Relaxed structures from a DFT study of interstitial Si in ZrO2 (Pca21)

They can include metastable forms and reference structures, such as a clean host or a free molecule. Learned potentials proposed many of the starting structures, and made any amorphous part.

A periodic cell (O64SiZr32, charge -4), relaxed in r2SCAN with forces of up to 0.18 eV/Å left:
97
Lattice="10.5722 0 0 5.2861 -10.1442 0 5.2861 0 -10.1948" pbc="T T T"
Zr 16.106 -9.21 -10.16
Zr 18.549 -6.328 -10.155
Zr 15.981 -4.019 -10.187
Zr 10.683 -3.902 -10.178
Zr 13.305 -6.181 -10.134
O 6.653 -0.209 -8.952
O 14.595 -9.997 -8.92
O 19.911 -9.969 -8.937
O 11.886 -5.252 -8.864
O 9.286 -4.885 -8.902
O 17.292 -5.169 -8.824
O 14.472 -4.653 -8.803
O 11.986 -0.293 -8.849
O 11.185 -7.988 -8.394
O 8.527 -7.203 -8.261
O 5.965 -2.871 -8.336
O 11.198 -2.907 -8.296
O 8.603 -2.178 -8.342
O 13.857 -2.133 -8.26
O 13.755 -7.158 -8.228
O 16.449 -8.15 -7.943
Zr 13.033 -8.976 -7.743
Zr 10.361 -6.253 -7.661
Zr 15.587 -6.256 -7.655
Zr 5.081 -1.205 -7.662
Zr 18.295 -8.96 -7.632
Zr 7.748 -3.858 -7.603
Zr 12.991 -3.889 -7.578
Zr 10.386 -1.179 -7.613
O 9.138 -9.957 -6.387
O 14.41 -9.953 -6.39
O 9.123 -4.871 -6.36
O 6.504 -0.227 -6.401
O 6.469 -5.289 -6.334
O 11.721 -5.279 -6.324
O 14.373 -4.904 -6.297
O 11.79 -0.233 -6.315
O 12.517 -7.998 -6.045
O 9.805 -7.277 -5.888
O 7.199 -2.891 -5.755
O 12.486 -2.854 -5.771
O 4.571 -2.19 -5.784
O 9.825 -2.177 -5.797
O 7.264 -8.001 -5.679
O 15.081 -7.247 -5.639
Zr 10.77 -8.941 -5.202
Zr 16.021 -8.944 -5.108
Zr 8.086 -6.239 -5.098
Zr 5.4 -3.929 -5.086
Zr 10.722 -3.873 -5.06
Zr 13.376 -1.15 -5.091
Zr 8.077 -1.15 -5.082
Zr 13.236 -6.401 -4.978
O 14.655 -9.969 -3.87
O 9.369 -9.885 -3.853
O 11.631 -7.533 -3.94
O 6.702 -5.263 -3.799
O 12.055 -5.075 -3.844
O 9.327 -4.853 -3.84
O 14.648 -4.892 -3.767
O 12.018 -0.155 -3.795
O 6.671 -0.119 -3.839
O 8.677 -7.251 -3.267
O 11.268 -2.822 -3.266
O 8.596 -2.162 -3.253
O 3.348 -2.11 -3.266
O 5.988 -7.961 -3.201
O 5.951 -2.867 -3.242
O 13.897 -7.233 -3.038
Zr 10.49 -6.349 -2.63
Zr 5.116 -1.128 -2.568
Zr 10.397 -1.146 -2.558
Zr 7.793 -8.941 -2.529
Zr 5.115 -6.249 -2.502
Zr 7.75 -3.88 -2.54
Zr 13.106 -3.852 -2.536
Zr 12.874 -8.906 -2.407
O 10.934 -8.43 -1.957
O 11.911 -5.147 -1.4
O 9.087 -10.062 -1.27
O 14.468 -9.994 -1.331
O 6.476 -5.24 -1.266
O 9.095 -4.807 -1.3
O 6.628 -0.48 -1.265
O 1.205 -0.175 -1.278
O 3.867 -4.873 -1.233
O 7.262 -7.954 -0.689
O 1.901 -2.879 -0.695
O 4.554 -2.212 -0.714
O 9.854 -2.219 -0.701
O 4.628 -7.198 -0.638
O 7.224 -2.971 -0.611
O 12.877 -8.326 -0.336
Si 10.431 -6.81 -0.112
Zr 5.392 -8.961 -0.036
Zr 2.75 -1.222 -0.003
Zr 8.143 -1.242 -0.003

A periodic cell (O64SiZr32, charge -3, atomic moments summing to 0.7 μB), relaxed in r2SCAN with forces of up to 0.15 eV/Å left:
97
Lattice="10.5722 0 0 5.2861 -10.1442 0 5.2861 0 -10.1948" pbc="T T T"
Zr 16.114 -9.086 -10.151
Zr 13.366 -6.156 -10.169
Zr 10.697 -3.907 -10.156
Zr 18.678 -6.362 -10.072
Zr 15.932 -3.945 -10.111
O 6.667 -0.22 -8.958
O 14.597 -10.013 -8.947
O 19.915 -9.954 -8.938
O 9.342 -4.92 -8.877
O 11.968 -0.27 -8.858
O 11.938 -5.264 -8.841
O 17.306 -5.184 -8.811
O 14.473 -4.635 -8.751
O 11.222 -7.987 -8.424
O 13.873 -7.204 -8.351
O 8.611 -2.203 -8.371
O 5.962 -2.865 -8.317
O 11.206 -2.902 -8.303
O 13.849 -2.116 -8.257
O 8.585 -7.221 -8.216
O 16.464 -8.108 -8.012
Zr 13.052 -8.969 -7.77
Zr 15.614 -6.227 -7.662
Zr 5.076 -1.188 -7.662
Zr 18.29 -8.974 -7.636
Zr 10.425 -6.271 -7.612
Zr 7.759 -3.861 -7.588
Zr 12.985 -3.867 -7.55
Zr 10.383 -1.165 -7.633
O 14.409 -9.95 -6.405
O 9.142 -9.948 -6.389
O 9.125 -4.874 -6.36
O 6.517 -0.217 -6.407
O 6.459 -5.276 -6.328
O 11.722 -5.248 -6.266
O 14.367 -4.912 -6.279
O 11.788 -0.226 -6.329
O 12.504 -7.928 -6.12
O 9.813 -7.27 -5.849
O 7.195 -2.889 -5.76
O 4.559 -2.185 -5.79
O 9.82 -2.176 -5.804
O 7.242 -7.999 -5.716
O 15.079 -7.249 -5.679
O 12.473 -2.849 -5.734
Zr 10.781 -8.959 -5.215
Zr 16.009 -8.943 -5.109
Zr 8.052 -6.236 -5.128
Zr 5.385 -3.917 -5.074
Zr 8.071 -1.147 -5.087
Zr 13.373 -1.14 -5.098
Zr 13.253 -6.389 -4.968
Zr 10.701 -3.848 -5.032
O 11.662 -7.573 -3.966
O 14.634 -9.961 -3.878
O 9.365 -9.912 -3.853
O 9.275 -4.837 -3.854
O 6.681 -5.27 -3.795
O 14.635 -4.886 -3.751
O 11.999 -0.179 -3.799
O 6.666 -0.118 -3.835
O 12.029 -5.105 -3.734
O 8.639 -7.277 -3.318
O 5.946 -2.859 -3.251
O 3.334 -2.163 -3.268
O 8.594 -2.158 -3.257
O 5.978 -7.97 -3.218
O 11.246 -2.848 -3.21
O 13.924 -7.249 -3.073
Zr 10.423 -6.38 -2.791
Zr 10.371 -1.136 -2.561
Zr 7.778 -8.962 -2.528
Zr 5.116 -6.255 -2.507
Zr 7.726 -3.868 -2.541
Zr 13.09 -3.824 -2.509
Zr 5.119 -1.127 -2.549
Zr 12.88 -8.891 -2.417
O 10.94 -8.355 -1.939
O 9.086 -10.069 -1.276
O 14.468 -9.976 -1.337
O 6.466 -5.23 -1.254
O 9.106 -4.739 -1.295
O 6.595 -0.432 -1.251
O 1.219 -0.212 -1.278
O 11.719 -5.549 -1.159
O 3.793 -4.919 -1.215
O 7.278 -7.949 -0.727
O 12.448 -2.981 -0.689
O 4.518 -2.26 -0.745
O 9.847 -2.178 -0.673
O 4.658 -7.209 -0.637
O 7.207 -2.94 -0.618
O 12.892 -8.311 -0.329
Si 10.546 -6.645 -0.253
Zr 5.426 -8.978 -0.041
Zr 2.762 -1.243 -0.015
Zr 8.117 -1.206 0.001

A periodic cell (O64SiZr32, charge -3, atomic moments summing to 0.7 μB), relaxed in r2SCAN with forces of up to 0.28 eV/Å left:
97
Lattice="10.5722 0 0 5.2861 -10.1442 0 5.2861 0 -10.1948" pbc="T T T"
Zr 13.362 -1.153 -10.173
Zr 13.317 -6.34 -10.096
Zr 18.686 -6.727 -9.68
O 20.286 -10.14 -9.048
O 17.288 -5.196 -8.962
O 14.686 -9.918 -8.927
O 11.801 -7.59 -8.884
O 12.061 -5.102 -8.941
O 9.394 -5.03 -8.91
O 14.646 -4.835 -8.93
O 6.838 -0.138 -8.908
O 11.971 -0.148 -8.854
O 16.714 -7.686 -8.668
O 14.141 -7.273 -8.353
O 6.018 -2.898 -8.393
O 8.647 -2.222 -8.402
O 13.932 -2.142 -8.363
Si 9.398 -8.619 -8.281
O 11.259 -2.84 -8.348
Zr 13.067 -8.928 -7.705
Zr 15.718 -6.116 -7.695
Zr 7.832 -3.949 -7.692
Zr 13.046 -3.827 -7.675
Zr 5.213 -1.284 -7.591
Zr 10.374 -1.18 -7.646
Zr 10.471 -6.378 -7.542
O 8.302 -6.854 -7.45
Zr 17.801 -8.81 -7.291
O 9.032 -10.05 -6.355
O 14.378 -9.92 -6.358
O 6.526 -5.217 -6.357
O 11.863 -5.221 -6.397
O 14.468 -4.825 -6.406
O 6.516 -0.187 -6.376
O 9.246 -4.735 -6.349
O 11.655 -0.283 -6.224
O 12.428 -7.869 -5.997
O 15.189 -7.203 -5.865
O 7.185 -2.852 -5.884
O 12.498 -2.882 -5.826
O 4.569 -2.208 -5.785
O 9.829 -2.166 -5.798
O 9.999 -7.059 -5.504
O 7.2 -8.052 -5.324
Zr 10.67 -8.95 -5.184
Zr 13.377 -6.215 -5.178
Zr 8.141 -6.212 -5.145
Zr 5.461 -3.887 -5.09
Zr 10.744 -3.882 -5.109
Zr 8.068 -1.2 -5.106
Zr 13.321 -1.194 -5.072
Zr 15.878 -8.919 -4.968
O 9.33 -9.951 -3.856
O 11.994 -5.273 -3.86
O 14.589 -4.881 -3.879
O 6.657 -0.186 -3.856
O 14.572 -10.02 -3.8
O 6.688 -5.27 -3.821
O 9.323 -4.838 -3.806
O 11.929 -0.214 -3.793
O 13.923 -7.327 -3.462
O 11.248 -7.986 -3.301
O 5.972 -2.892 -3.273
O 11.262 -2.867 -3.292
O 8.588 -2.212 -3.271
O 8.601 -7.194 -3.25
O 3.33 -2.179 -3.233
O 5.848 -8.031 -3.071
Zr 7.765 -8.938 -2.687
Zr 13.014 -8.947 -2.592
Zr 10.384 -6.267 -2.578
Zr 5.048 -6.18 -2.556
Zr 5.1 -1.187 -2.565
Zr 7.761 -3.92 -2.509
Zr 13.031 -3.928 -2.512
Zr 10.383 -1.206 -2.534
O 11.672 -5.15 -1.374
O 9.146 -9.926 -1.325
O 14.398 -9.945 -1.284
O 6.467 -5.277 -1.256
O 3.941 -4.728 -1.346
O 1.24 -0.218 -1.295
O 6.5 -0.209 -1.281
O 9.075 -4.911 -1.245
O 7.319 -7.938 -0.937
O 12.455 -7.949 -0.88
O 4.46 -7.208 -0.86
O 9.819 -2.209 -0.754
O 9.855 -7.256 -0.747
O 7.204 -2.85 -0.707
O 1.919 -2.844 -0.728
O 4.599 -2.129 -0.693
Zr 5.564 -8.782 -0.242
Zr 10.739 -8.95 -0.083
Zr 10.727 -3.905 -0.062
Zr 5.405 -3.917 -0.001
Zr 2.809 -1.154 -0.041

A periodic cell (O64SiZr32, charge -3, atomic moments summing to 0.7 μB), relaxed in r2SCAN:
97
Lattice="10.5722 0 0 5.2861 -10.1442 0 5.2861 0 -10.1948" pbc="T T T"
Zr 16.005 -8.991 -10.15
Zr 18.645 -6.265 -10.164
Zr 16.004 -3.88 -10.186
Zr 13.329 -1.207 -10.155
O 12.019 -5.301 -9.019
O 6.64 -0.176 -8.975
O 12.063 -0.054 -8.988
O 14.584 -9.899 -8.92
O 19.912 -9.939 -8.909
O 17.309 -5.215 -8.899
O 14.657 -4.908 -8.936
O 9.399 -4.712 -8.909
O 11.165 -2.78 -8.685
O 8.4 -2.048 -8.547
O 11.326 -7.975 -8.41
O 16.574 -7.896 -8.36
O 8.657 -7.206 -8.355
O 13.923 -7.248 -8.336
O 5.885 -2.869 -8.328
O 13.796 -2.175 -8.278
Zr 13.033 -8.974 -7.682
Zr 18.324 -8.946 -7.67
Zr 5.065 -1.16 -7.656
Zr 10.508 -6.288 -7.57
Zr 15.69 -6.204 -7.648
Si 10.249 -3.758 -7.554
Zr 7.669 -3.736 -7.573
Zr 12.843 -3.928 -7.526
Zr 10.079 -1.287 -7.371
O 9.153 -9.916 -6.381
O 6.504 -5.254 -6.356
O 14.455 -4.858 -6.368
O 6.495 -0.197 -6.416
O 11.809 -0.207 -6.405
O 14.437 -9.821 -6.298
O 9.187 -4.904 -6.333
O 11.953 -5.492 -6.219
O 7.215 -7.963 -5.804
O 12.522 -8.017 -5.779
O 9.858 -7.278 -5.763
O 15.186 -7.23 -5.777
O 4.619 -2.122 -5.762
O 7.229 -2.92 -5.695
O 12.647 -2.966 -5.578
O 10.02 -1.909 -5.215
Zr 10.753 -8.975 -5.119
Zr 16.03 -8.996 -5.121
Zr 8.088 -6.259 -5.109
Zr 13.431 -6.291 -5.065
Zr 5.407 -3.892 -5.097
Zr 13.369 -1.148 -5.113
Zr 10.81 -3.835 -4.986
Zr 8.107 -1.155 -5.047
O 6.681 -5.277 -3.854
O 9.31 -9.919 -3.844
O 14.581 -9.857 -3.759
O 9.33 -4.863 -3.804
O 14.637 -4.881 -3.794
O 6.642 -0.178 -3.818
O 11.969 -0.183 -3.829
O 12.008 -5.246 -3.744
O 5.987 -7.962 -3.274
O 11.266 -7.945 -3.262
O 3.315 -2.136 -3.25
O 13.902 -7.255 -3.196
O 8.617 -7.228 -3.245
O 5.942 -2.926 -3.228
O 11.263 -2.909 -3.075
O 8.538 -2.124 -3.107
Zr 7.756 -8.946 -2.566
Zr 5.112 -6.29 -2.567
Zr 7.767 -3.912 -2.597
Zr 5.096 -1.168 -2.593
Zr 10.343 -1.173 -2.577
Zr 13.018 -8.973 -2.526
Zr 10.422 -6.242 -2.533
Zr 13.05 -3.855 -2.512
O 6.545 -5.307 -1.355
O 9.169 -9.915 -1.305
O 3.845 -4.923 -1.264
O 9.154 -4.864 -1.275
O 1.184 -0.167 -1.323
O 6.475 -0.201 -1.274
O 14.398 -9.952 -1.235
O 11.786 -5.271 -1.231
O 4.521 -2.218 -0.852
O 7.229 -2.907 -0.773
O 7.236 -7.97 -0.731
O 12.511 -7.935 -0.711
O 9.895 -7.257 -0.715
O 4.596 -7.24 -0.702
O 1.921 -2.896 -0.694
O 9.865 -2.147 -0.642
Zr 5.465 -3.894 -0.229
Zr 2.771 -1.143 -0.074
Zr 5.439 -8.97 -0.01
Zr 8.118 -6.257 -0.006

A periodic cell (O64SiZr32, charge +2), relaxed in r2SCAN with forces of up to 0.36 eV/Å left:
97
Lattice="10.5722 0 0 5.2861 -10.1442 0 5.2861 0 -10.1948" pbc="T T T"
Zr 18.698 -6.222 -10.178
Zr 13.292 -5.926 -10.153
Zr 16.048 -3.899 -10.187
Zr 10.671 -3.803 -10.181
Zr 13.433 -1.227 -10.187
Zr 10.724 -8.991 -10.131
Zr 16.359 -9.027 -10.099
Zr 8.012 -1.228 -10.132
O 19.934 -9.96 -8.886
O 14.756 -9.942 -8.936
O 17.26 -5.291 -8.923
O 11.927 -5.178 -8.876
O 9.334 -4.869 -8.909
O 14.592 -4.825 -8.925
O 12.101 -0.194 -8.874
O 6.586 -0.404 -8.818
O 11.227 -7.969 -8.368
O 8.636 -7.251 -8.364
O 11.27 -2.845 -8.366
O 8.624 -2.197 -8.368
O 16.63 -7.97 -8.29
O 13.818 -7.172 -8.335
O 5.964 -2.965 -8.334
O 13.916 -2.194 -8.336
Zr 12.978 -9.004 -7.693
Zr 15.653 -6.275 -7.666
Zr 18.412 -8.946 -7.56
Zr 10.388 -6.253 -7.622
Zr 7.737 -3.909 -7.633
Zr 13.028 -3.851 -7.582
Zr 5.101 -1.238 -7.599
Zr 10.417 -1.189 -7.611
O 14.401 -9.971 -6.39
O 6.491 -5.308 -6.367
O 9.132 -4.893 -6.36
O 14.429 -4.89 -6.368
O 11.789 -0.197 -6.373
O 9.16 -9.994 -6.319
O 11.768 -5.254 -6.349
O 6.483 -0.194 -6.328
O 15.121 -7.275 -5.865
O 12.456 -7.95 -5.818
O 9.826 -7.285 -5.838
O 7.199 -2.907 -5.806
O 12.475 -2.89 -5.788
O 4.549 -2.233 -5.765
O 9.84 -2.189 -5.813
O 7.24 -8.018 -5.712
Zr 15.958 -8.981 -5.159
Zr 10.734 -8.957 -5.078
Zr 8.071 -6.256 -5.099
Zr 13.363 -6.278 -5.119
Zr 5.436 -3.937 -5.104
Zr 10.696 -3.887 -5.096
Zr 8.059 -1.188 -5.108
Zr 13.373 -1.215 -5.085
O 11.923 -0.241 -3.863
O 9.315 -9.967 -3.783
O 14.614 -9.957 -3.829
O 6.695 -5.264 -3.797
O 11.953 -5.292 -3.821
O 9.328 -4.884 -3.825
O 14.613 -4.887 -3.811
O 6.689 -0.192 -3.804
O 5.955 -7.951 -3.334
O 8.681 -7.263 -3.29
O 13.918 -7.263 -3.283
O 5.982 -2.87 -3.26
O 8.622 -2.179 -3.254
O 11.268 -7.973 -3.217
O 11.256 -2.909 -3.245
O 3.328 -2.182 -3.227
Zr 7.679 -8.951 -2.779
Zr 13.083 -8.981 -2.579
Zr 10.433 -6.231 -2.616
Zr 7.748 -3.867 -2.57
Zr 13.03 -3.904 -2.569
Zr 5.123 -1.211 -2.565
Zr 5.105 -6.26 -2.536
Zr 10.398 -1.183 -2.55
O 14.439 -9.962 -1.259
O 11.774 -5.31 -1.263
O 6.455 -5.182 -1.253
O 3.848 -4.856 -1.261
O 9.182 -4.913 -1.297
O 6.553 -0.245 -1.266
O 1.225 -0.113 -1.292
O 9.039 -9.733 -1.183
O 7.255 -7.73 -0.939
O 12.531 -7.922 -0.746
O 4.6 -7.273 -0.718
O 1.93 -2.9 -0.72
O 7.244 -2.923 -0.682
O 9.892 -2.196 -0.708
O 4.558 -2.08 -0.716
O 9.66 -7.472 -0.365
Si 8.387 -8.601 -0.031

A periodic cell (O64SiZr32, charge -2), relaxed in r2SCAN with forces of up to 0.36 eV/Å left:
97
Lattice="10.5722 0 0 5.2861 -10.1442 0 5.2861 0 -10.1948" pbc="T T T"
Zr 13.345 -6.306 -10.159
Zr 10.743 -3.923 -10.176
Zr 13.391 -1.203 -10.187
O 6.748 -0.251 -9.058
O 19.983 -9.779 -8.957
O 17.212 -5.249 -8.976
O 14.669 -9.991 -8.948
O 12.013 -5.221 -8.928
O 14.617 -4.878 -8.922
O 9.331 -4.822 -8.948
O 12.034 -0.17 -8.925
O 11.237 -7.879 -8.747
O 16.494 -7.956 -8.359
O 8.405 -7.001 -8.387
O 6.059 -2.913 -8.414
O 11.318 -2.855 -8.377
O 8.662 -2.193 -8.351
O 13.967 -2.139 -8.363
O 13.834 -7.277 -8.297
Zr 15.66 -6.251 -7.668
Zr 7.773 -3.918 -7.693
Zr 13.06 -3.883 -7.676
Zr 10.432 -1.154 -7.672
Zr 12.89 -9.043 -7.558
Si 10.288 -8.831 -7.591
Zr 18.28 -8.844 -7.634
Zr 5.245 -1.215 -7.599
Zr 10.27 -6.349 -7.487
O 9.23 -9.954 -6.354
O 14.492 -9.958 -6.383
O 6.519 -5.292 -6.406
O 11.83 -5.291 -6.388
O 9.16 -4.874 -6.362
O 14.46 -4.865 -6.386
O 11.827 -0.181 -6.389
O 6.702 -0.445 -6.245
O 7.278 -7.97 -5.762
O 15.22 -7.221 -5.784
O 7.279 -2.983 -5.785
O 12.529 -2.906 -5.817
O 4.612 -2.216 -5.793
O 9.919 -2.204 -5.811
O 12.671 -8.045 -5.622
O 9.965 -7.041 -5.383
Zr 16.019 -8.981 -5.122
Zr 13.411 -6.247 -5.108
Zr 5.488 -3.913 -5.123
Zr 10.766 -3.935 -5.121
Zr 8.169 -1.238 -5.086
Zr 13.417 -1.196 -5.138
Zr 10.841 -8.927 -5.03
Zr 8.101 -6.238 -5.046
O 12.006 -0.215 -3.887
O 9.37 -9.954 -3.827
O 14.672 -9.973 -3.822
O 6.69 -5.272 -3.808
O 12.002 -5.275 -3.83
O 14.643 -4.879 -3.842
O 9.329 -4.818 -3.788
O 6.755 -0.188 -3.768
O 5.983 -8.008 -3.255
O 13.929 -7.237 -3.26
O 6.014 -2.895 -3.271
O 11.299 -2.916 -3.292
O 3.362 -2.18 -3.273
O 8.587 -7.211 -3.17
O 8.65 -2.206 -3.222
O 11.293 -7.975 -3.122
Zr 7.811 -9.002 -2.628
Zr 5.123 -6.266 -2.576
Zr 10.382 -6.255 -2.562
Zr 13.077 -3.892 -2.571
Zr 5.163 -1.187 -2.559
Zr 10.431 -1.237 -2.592
Zr 13.076 -8.948 -2.531
Zr 7.767 -3.907 -2.527
O 1.301 -0.258 -1.394
O 9.186 -9.956 -1.296
O 14.451 -10.012 -1.302
O 6.505 -5.286 -1.263
O 11.792 -5.262 -1.311
O 3.895 -4.88 -1.304
O 6.529 -0.212 -1.257
O 9.138 -4.901 -1.249
O 7.26 -7.989 -0.823
O 4.541 -7.308 -0.828
O 12.534 -7.988 -0.675
O 9.882 -7.24 -0.667
O 1.971 -2.916 -0.744
O 7.26 -2.888 -0.708
O 4.633 -2.205 -0.739
O 9.908 -2.179 -0.721
Zr 5.509 -9.006 -0.263
Zr 10.738 -8.973 -0.01
Zr 13.361 -6.233 -0.036
Zr 10.743 -3.907 -0.018
Zr 2.858 -1.207 -0.03

A periodic cell (O64SiZr32, charge -2), relaxed in r2SCAN with forces of up to 0.14 eV/Å left:
97
Lattice="10.5722 0 0 5.2861 -10.1442 0 5.2861 0 -10.1948" pbc="T T T"
Zr 16.094 -9.155 -10.159
Zr 13.304 -6.118 -10.177
Zr 10.683 -3.888 -10.15
Zr 13.409 -1.213 -10.194
Zr 18.714 -6.353 -10.063
Zr 15.926 -3.946 -10.103
O 14.594 -10.031 -8.955
O 6.675 -0.217 -8.96
O 19.922 -9.955 -8.946
O 9.358 -4.924 -8.875
O 11.965 -0.276 -8.875
O 11.941 -5.253 -8.827
O 17.322 -5.186 -8.82
O 14.463 -4.628 -8.757
O 11.23 -7.977 -8.432
O 13.905 -7.243 -8.45
O 8.615 -2.216 -8.389
O 5.961 -2.865 -8.331
O 11.209 -2.896 -8.305
O 13.848 -2.107 -8.254
O 8.598 -7.215 -8.205
O 16.459 -8.133 -7.982
Zr 13.055 -8.966 -7.775
Zr 15.62 -6.23 -7.657
Zr 5.081 -1.185 -7.662
Zr 18.29 -8.968 -7.648
Zr 10.435 -6.27 -7.59
Zr 7.763 -3.862 -7.586
Zr 10.383 -1.171 -7.626
Zr 12.99 -3.853 -7.539
O 9.152 -9.935 -6.398
O 14.409 -9.947 -6.409
O 9.124 -4.867 -6.356
O 6.52 -0.207 -6.407
O 6.462 -5.276 -6.328
O 14.368 -4.915 -6.288
O 11.796 -0.231 -6.339
O 11.725 -5.235 -6.248
O 12.496 -7.898 -6.142
O 9.815 -7.257 -5.832
O 7.194 -2.881 -5.769
O 4.56 -2.181 -5.797
O 9.816 -2.174 -5.806
O 7.249 -8.002 -5.708
O 15.066 -7.25 -5.68
O 12.476 -2.846 -5.722
Zr 10.778 -8.954 -5.224
Zr 16.011 -8.939 -5.121
Zr 8.051 -6.236 -5.126
Zr 5.39 -3.912 -5.082
Zr 8.071 -1.141 -5.091
Zr 13.375 -1.125 -5.113
Zr 13.25 -6.381 -4.963
Zr 10.701 -3.838 -5.023
O 11.655 -7.563 -3.964
O 14.633 -9.957 -3.879
O 9.367 -9.904 -3.858
O 6.692 -5.261 -3.789
O 9.306 -4.875 -3.848
O 14.637 -4.879 -3.757
O 11.998 -0.176 -3.805
O 6.667 -0.097 -3.831
O 12.019 -5.113 -3.692
O 8.649 -7.279 -3.302
O 5.957 -2.851 -3.259
O 8.6 -2.165 -3.264
O 3.344 -2.146 -3.281
O 5.981 -7.965 -3.22
O 11.253 -2.836 -3.211
O 13.921 -7.247 -3.07
Zr 10.427 -6.399 -2.769
Zr 5.123 -1.125 -2.571
Zr 10.371 -1.127 -2.567
Zr 7.775 -8.962 -2.541
Zr 5.111 -6.254 -2.515
Zr 7.732 -3.863 -2.542
Zr 13.106 -3.796 -2.533
Zr 12.886 -8.889 -2.415
O 10.945 -8.348 -1.929
O 9.095 -10.066 -1.272
O 14.459 -9.962 -1.331
O 9.107 -4.785 -1.298
O 6.597 -0.428 -1.253
O 1.221 -0.207 -1.28
O 6.442 -5.213 -1.25
O 3.764 -4.925 -1.221
O 11.642 -5.686 -1.098
O 4.51 -2.262 -0.768
O 7.3 -7.929 -0.733
O 12.441 -3.009 -0.701
O 9.849 -2.187 -0.68
O 4.662 -7.209 -0.637
O 7.214 -2.946 -0.622
O 12.849 -8.28 -0.293
Si 10.52 -6.675 -0.156
Zr 5.431 -8.978 -0.036
Zr 2.753 -1.258 -0.02

A periodic cell (O64SiZr32, charge +1, atomic moments summing to 0.8 μB), relaxed in r2SCAN with forces of up to 0.66 eV/Å left:
97
Lattice="10.5722 0 0 5.2861 -10.1442 0 5.2861 0 -10.1948" pbc="T T T"
Zr 15.987 -3.919 -10.185
O 14.652 -10.067 -8.952
O 6.635 -0.33 -8.981
O 19.903 -9.978 -8.923
O 12.031 -5.508 -8.85
O 17.244 -5.286 -8.916
O 14.585 -4.987 -8.942
O 9.283 -4.852 -8.937
O 11.98 -0.221 -8.929
O 13.804 -7.499 -8.525
O 8.592 -7.332 -8.457
O 16.484 -7.959 -8.382
O 11.275 -2.993 -8.387
O 8.606 -2.181 -8.351
O 13.904 -2.238 -8.372
O 11.362 -7.992 -8.344
O 5.932 -2.945 -8.33
Zr 13.07 -9.358 -7.719
Zr 18.283 -8.985 -7.664
Zr 7.714 -3.897 -7.66
Zr 10.451 -1.278 -7.654
Zr 5.047 -1.24 -7.653
Si 12.597 -6.743 -7.582
Zr 10.155 -6.232 -7.565
Zr 15.636 -6.243 -7.585
Zr 13.06 -3.961 -7.578
O 14.445 -10.003 -6.363
O 9.125 -9.936 -6.393
O 6.483 -5.274 -6.356
O 6.512 -0.229 -6.391
O 11.768 -0.189 -6.382
O 11.665 -5.136 -6.286
O 9.043 -4.868 -6.321
O 14.56 -4.625 -6.266
O 12.524 -7.871 -6.146
O 7.188 -7.954 -5.851
O 9.786 -7.279 -5.781
O 15.144 -7.229 -5.815
O 7.219 -2.874 -5.815
O 12.494 -2.833 -5.821
O 9.853 -2.189 -5.836
O 4.604 -2.082 -5.745
Zr 13.434 -6.111 -5.152
Zr 10.713 -8.974 -5.149
Zr 16.01 -8.954 -5.111
Zr 8.016 -6.262 -5.051
Zr 5.482 -3.826 -5.071
Zr 8.095 -1.211 -5.067
Zr 13.363 -1.172 -5.1
Zr 10.687 -3.84 -5.034
O 14.638 -9.957 -3.822
O 9.357 -9.906 -3.843
O 6.691 -5.223 -3.791
O 12.009 -5.229 -3.804
O 9.342 -4.895 -3.811
O 14.642 -4.86 -3.791
O 6.707 -0.158 -3.85
O 11.981 -0.169 -3.832
O 11.316 -7.919 -3.413
O 6.01 -7.927 -3.327
O 13.935 -7.278 -3.341
O 8.654 -2.199 -3.283
O 8.616 -7.233 -3.218
O 11.286 -2.861 -3.24
O 6.015 -2.841 -3.236
O 3.334 -2.15 -3.239
Zr 7.754 -8.962 -2.568
Zr 13.058 -8.942 -2.574
Zr 5.09 -6.272 -2.562
Zr 10.446 -6.256 -2.606
Zr 5.12 -1.149 -2.579
Zr 7.762 -3.867 -2.541
Zr 13.054 -3.879 -2.544
Zr 10.411 -1.166 -2.54
O 9.142 -9.969 -1.284
O 14.423 -9.962 -1.278
O 6.504 -5.276 -1.255
O 11.773 -5.272 -1.272
O 3.851 -4.907 -1.274
O 9.172 -4.864 -1.305
O 1.218 -0.19 -1.286
O 6.497 -0.199 -1.284
O 7.162 -7.964 -0.776
O 12.454 -7.949 -0.784
O 4.534 -7.292 -0.761
O 9.846 -7.291 -0.786
O 1.919 -2.932 -0.692
O 7.217 -2.915 -0.702
O 4.574 -2.233 -0.746
O 9.861 -2.196 -0.717
Zr 8.12 -6.272 -0.194
Zr 2.809 -1.247 -0.065
Zr 5.419 -8.966 -0.017
Zr 10.725 -8.973 -0.011
Zr 13.328 -6.253 -0.029
Zr 5.419 -3.9 -0.019
Zr 8.092 -1.203 -0.012
